First-principles data

Task: estimate the GGA-PBE result for InSc₂Y₃N₆ (space group P3m1, #156) (under biaxial strain of +1% in the (0001) plane).
Answer: hole mass (harmonic mean over directions) 0.605 m_e, energy relative to the unstrained cell 3.023 meV/atom and mean in-plane stress, positive in tension 3.712 GPa

Q: What does GGA-PBEsol give for Zr₃S (space group P6₃22, #182)?
A: The volume is 21 Å³/atom.

Q: What does GGA-PBEsol give for AlB2-type ZrB2 (space group P6/mmm) (-2.4% biaxial strain in the (0001) plane)?
A: The density of states within about 0.2 eV of the Fermi level is 0.097 states/eV per atom.

Q: What does GGA-PBEsol give for InCoFeMn (space group F4̄3m, #216)?
A: The magnetic moment is 1.4 μB/atom.

Task: estimate the rev-vdW-DF2 result for rocksalt TaC (space group Fm3̄m, #225) (+2% [111] uniaxial strain).
Answer: density of states within about 0.2 eV of the Fermi level 0.324 states/eV per atom, mean Fermi velocity 9.307 10⁵ m/s, energy relative to the unstrained cell 5.560 meV/atom and uniaxial stress, positive in tension 8.267 GPa

Task: estimate the optB86b-vdW result for a freestanding sheet of WTe₂ (uniaxial strain of +3% in the sheet plane, transverse to the shortest primitive vector).
Answer: density of states within about 0.2 eV of the Fermi level 0.229 states/eV per atom

Q: What does GGA-PBEsol give for SnSi₁₃ (space group R3, #146)?
A: The electron effective mass is 0.26 m_e.

In experiments on Na2S2 (P-62m), the formation enthalpy is -94.9 kcal/mol (298 K).
Q: What does r²SCAN give for NaS (space group Fm3̄m, #225) (remark: doubtful: it includes the strain energy of another functional's geometry)?
A: The formation energy is -0.4 eV/atom.

Experiment gives unstrained MgTe (P63mc) a volume of 32.42 Å³/atom (diffraction).
Task: estimate the GGA-PBEsol result for B8 MgTe (under biaxial strain of -2% in the (101̄0) plane).
Answer: volume 25 Å³/atom

Q: What does GGA-PBE give for a freestanding sheet of ordered WS₀.₅Se₁.₅ (remark: doubtful)?
A: The ionization potential is 5.1 eV.

Task: estimate the PET-OMat-S (machine-learned potential) result for CoV2RuO6 (space group R3).
Answer: elastic constant C11 159.7 GPa, elastic constant C12 148.0 GPa, elastic constant C13 131.1 GPa, elastic constant C33 225.1 GPa and elastic constant C44 81.34 GPa

Experiment gives SiO2 (amorphous) an electronic permittivity of 2.13 (293 K, square of refractive index). Experiment gives SiO2 (amorphous, fused quartz) a refractive index of 1.46 (visible).
Q: What does GGA-PBEsol give for SiO₂ (space group P2₁2₁2₁, #19)?
A: The lowest optical phonon at the zone centre (negative if imaginary) is 27.93 cm⁻¹, the mean electronic relative permittivity is 2.255 and the long-wavelength refractive index (mean over directions) is 1.502.